crystal	symmetry	system	method	volume [Å³/atom]	measured
Mn2Pd	Cmcm	-	r2SCAN+rVV10	14.6	-
AlMo3O6	P63/m	-	r2SCAN	12.7	-
MgO4SiV	Pnma	-	r2SCAN	10.6	-
WC-type AsTa	-	-	PBEsol	17.0	-
AuCo3O6	P21/c	without spin polarization	r2SCAN+U	9.4	-
Au2InLaO4	P2/c	-	r2SCAN	16.3	-
N4Si2Ti	Pbca	-	r2SCAN	10.4	-
C6CaCrFe2Y2	Amm2	-	r2SCAN	12.7	-
CuO7TaW	P21	-	r2SCAN+rVV10	11.8	-
GaO2Ta	P-6m2	-	r2SCAN	12.3	-
Al2O3	C2/m	-	r2SCAN	10.7	volume = 9.37 Å³/atom (diffraction)
CrSi2Ti	P4/mmm	-	r2SCAN	13.3	-
AlAsNiSe	P3m1	-	r2SCAN+rVV10	19.0	-
S3SnZr	Pnma	-	r2SCAN+rVV10	24.0	volume = 23.63 Å³/atom (295 K, diffraction)
Mn2Au3Si	Cmcm	-	r2SCAN	16.4	-
HfN	P63/mmc	-	r2SCAN	11.6	HfN (Fm-3m): volume = 11.53 Å³/atom (diffraction)
BiC2CuO6	P21	-	r2SCAN+rVV10	12.2	-
FeSiTa	Ama2	-	r2SCAN	13.0	-
CuSb3	C2/m	without spin polarization	r2SCAN+rVV10	25.6	-
Au2CrO6Pt	Cmmm	-	r2SCAN+U	14.1	-
Cu7LuO12	Im-3	-	r2SCAN+U	9.4	-
BCoO5Ru	P21	-	r2SCAN+U	9.6	-
Al2Ba2N4Sr	P-1	-	r2SCAN	17.2	-
BO4W	C2/m	-	r2SCAN+U	11.8	-
Cr4H10Mn5Tc	P4/mmm	-	r2SCAN	7.2	-
Bi4O6S4	P-1	-	r2SCAN+rVV10	17.6	-
In4WO5	P2/c	-	r2SCAN	16.1	-
AuCu4O4P	P1	-	r2SCAN+rVV10	11.6	-
Nb3Fe3C	Fd-3m	-	r2SCAN	13.6	-
AgCSc	F-43m	-	r2SCAN	14.4	-
Ni2O5PdSn	Pmm2	-	r2SCAN+U+rVV10	11.6	-
CaO5Ru2	Pnma	-	HSE06	10.7	-